First-principles data

In the lab, YIr2Si2 (P4/nmm) shows a volume of 16.12 Å³/atom (293 K, diffraction). Within SevenNet-0 (machine-learned potential), ThCr2Si2-type YIr2Si2 is found to have an average volume per atom of 17 A^3/atom.
Within LDA, SiSn in P3m1 (-1% biaxial strain in the (0001) plane) is found to have an average volume per atom of 25 A^3/atom.
In the lab, unstrained CuSe (P63/mmc) shows a volume of 19.31 Å³/atom (diffraction). hexagonal CuSe ((0001) plane strained biaxially by +1.2%) was studied in LDA, where its average volume per atom equals 19 A^3/atom.
GaPN2O in Cm ((001) plane strained biaxially by +3%) was studied in SevenNet-0 (machine-learned potential), where its average volume per atom equals 13 A^3/atom.